| Crystal | Symmetry | System | Theory | Remark | E$_{vac}$ − E$_{CBM}$ [eV] | measured |
|---|---|---|---|---|---|---|
| Ca5P3H | P63/mcm | (10-10) surface, ending in P over Ca, from the bulk band edges | DFT-HSE06 | - | 2.88 | - |
| Rb2CoCl4 | Pnma | (001) surface, ending in Rb over 2 Cl, pattern: 1 of 2 that end so, from the bulk band edges | r²SCAN+U+rVV10 | - | 2.62 | - |
| BaCu2SnS4 | P3121 | (10-11) surface, ending in half a plane of Ba over S, from the bulk band edges | DFT-r2SCAN | - | 3.05 | BaCu2SnS4 (P3121): electron affinity 3.28 eV (film, UPS and inverse photoemission) |
| Ag$_2$BeGeS$_4$ | I$\bar{4}$, #82 | (001) slab, top layer a half-occupied layer of AgBe, then 2 S, from the bulk band edges | DFT-HSE06 | - | 4.24 | - |
| Ge$_5$Si$_{11}$ | Cm, #8 | (100) slab, top layer Ge$_2$Si$_2$, then GeSi$_3$ and Ge$_2$Si$_2$, from the bulk band edges | DFT-HSE06 | - | 4.05 | - |
| RbBiSiS4 | P21/c | (010) surface, ending in half a plane of S over half a plane of S and S, from the bulk band edges | r²SCAN+rVV10 | - | 3.91 | - |
| calcium copper oxide Ca$_5$Cu$_6$O$_{12}$ | P2/c, #13 | (001) slab, top layer a half-occupied layer of Cu, then O and Ca, from the bulk band edges | DFT-r2SCAN | - | 4.15 | - |
| cubic antiperovskite Ca$_3$GeO | Pm$\bar{3}$m, #221 | (100) slab, top layer a half-occupied layer of Ca$_2$O, then CaGe, from the bulk band edges | DFT-r2SCAN | The ionisation energy lies outside the usual range, so it may be wrong | 1.33 | - |
| Mo$_2$S$_3$Se | P$\bar{6}$m2, #187 | (0001) slab, top layer Se, then Mo, from the bulk band edges | DFT-HSE06 | - | 4.35 | - |
| CsSb2F7 | C2/c | (100) surface, ending in half a plane of F over SbF, from the bulk band edges | DFT-HSE06 | - | 2.33 | - |
| BaF$_4$OTi | Pbcm, #57 | (001) slab, top layer a half-occupied layer of OF$_2$, then BaTiF$_2$, from the bulk band edges | DFT-HSE06 | - | 4.04 | - |
| Zn2V2O7 | P-1 | (001) surface, ending in O over O and Zn, from the bulk band edges | DFT-r2SCAN | - | 4.98 | - |
| catamarcaite Cu$_6$GeS$_8$W | - | (10$\bar{1}$1) slab, top layer 2 S, then Cu, from the bulk band edges | DFT-HSE06 | - | 4.53 | - |
| SeTeZn$_2$ | Cm, #8 | (11$\bar{3}$) slab, top layer SeTeZn2, then SeTeZn2, from the bulk band edges | DFT-HSE06 | - | 3.66 | - |
| CdCu$_2$GeS$_2$Se$_2$ | C2, #5 | (100) slab, top layer a half-occupied layer of Cu, then SeS, from the bulk band edges | DFT-r2SCAN | - | 4.43 | - |
| barium strontium copper oxide BaSrCu$_2$O$_4$ | Amm2, #38 | (100) slab, top layer SrCuO$_2$, then BaCuO$_2$, from the bulk band edges | DFT-r2SCAN | - | 3.12 | - |
| O$_4$SiZn$_2$-IV | - | (011) slab, top layer SiO, then O, from the bulk band edges | DFT-HSE06 | - | 3.69 | - |
| cesium yttrium bromide Cs$_3$Y$_2$Br$_9$ | R$\bar{3}$c, #167 | (01$\bar{1}$2) slab, top layer Br, then Cs, from the bulk band edges | DFT-HSE06 | - | 2.47 | - |
| calcium iridium phosphide CaIr$_2$P$_2$ | P3$_2$21, #154 | (10$\bar{1}$0) slab, top layer a half-occupied layer of P, then P and Ir, from the bulk band edges | DFT-r2SCAN | - | 4.53 | - |
| Ag$_2$GeMnS$_4$ | I$\bar{4}$, #82 | (110) slab, top layer a half-occupied layer of AgMn, then S, from the bulk band edges | DFT-r2SCAN | - | 4.78 | - |
| barium bismuth oxide BaBi$_2$O$_4$ | C2/m, #12 | (001) slab, top layer O, then BaBi, from the bulk band edges | DFT-HSE06 | - | 1.62 | - |
| AsGeTe$_3$ | P$\bar{3}$1m, #162 | (10$\bar{1}$3) slab, top layer Te, then Te, a half-occupied layer of Ge, Te, As, Te and Te, from the bulk band edges | DFT-HSE06 | - | 4.24 | - |
| BaC$_2$N$_4$Zn | Pbca, #61 | (010) slab, top layer ZnN$_2$, then C, from the bulk band edges | DFT-HSE06 | - | 1.21 | - |
| BPSi$_2$ | I$\bar{4}$2d, #122 | (101) slab, top layer a half-occupied layer of Si, then P, from the bulk band edges | DFT-HSE06 | - | 4.47 | - |